Calculated properties

AlCo2Fe2 in R-3m, no. 166 by DFT (r2SCAN) -> site-resolved magnetic moment (Fe) 2.84 Bohr magnetons, site-resolved magnetic moment (Co) 1.71 Bohr magnetons, site-resolved magnetic moment (Al) -0.10 Bohr magnetons
ZnRh3Ni4 in I4/mmm, no. 139 by DFT (r2SCAN) -> site-resolved magnetic moment (Ni) 0.89 Bohr magnetons
Ni in I4/mmm, no. 139 by DFT (r2SCAN) -> site-resolved magnetic moment (Ni) 0.75 Bohr magnetons; vs measured: Ni (Fm-3m): ordered moment = 0.6 μB (for Ni, reduced to saturation at 0 K)
RuCu3Cl2F6 in C2/m, no. 12 by DFT (r2SCAN) -> site-resolved magnetic moment (Ru) 0.91 Bohr magnetons, site-resolved magnetic moment (Cl) 0.05 Bohr magnetons
NiTiGe2 in P4/nmm, no. 129 by DFT (r2SCAN) -> site-resolved magnetic moment (Ti) 0.15 Bohr magnetons, site-resolved magnetic moment (Ni) 0.43 Bohr magnetons
GdCu5 in P6/mmm by DFT (r2SCAN) -> site-resolved magnetic moment (Gd) 7.09 Bohr magnetons
Pd6PtCu2 in P42/mnm by DFT (r2SCAN) -> site-resolved magnetic moment (Pt) 0.37 Bohr magnetons, site-resolved magnetic moment (Cu) 0.04 Bohr magnetons
PtPdRhFe in I-4m2, no. 119 by DFT (r2SCAN) -> site-resolved magnetic moment (Fe) 3.45 Bohr magnetons, site-resolved magnetic moment (Rh) 1.01 Bohr magnetons, site-resolved magnetic moment (Pd) 0.44 Bohr magnetons, site-resolved magnetic moment (Pt) 0.50 Bohr magnetons
K3ThF8 in Pm-3m by DFT (r2SCAN) -> site-resolved magnetic moment (F) 0.13 Bohr magnetons
UCl3·7H2O in P-1 by r²SCAN+rVV10 -> site-resolved magnetic moment (U) 2.57 Bohr magnetons
V2Li6OF11 in P1, no. 1 by r²SCAN+U -> site-resolved magnetic moment (O) -0.13 Bohr magnetons
PtNiAgO4 in Imma, no. 74 by r²SCAN+U -> site-resolved magnetic moment (Ag) -0.15 Bohr magnetons, site-resolved magnetic moment (Ni) 1.41 Bohr magnetons, site-resolved magnetic moment (Pt) -0.07 Bohr magnetons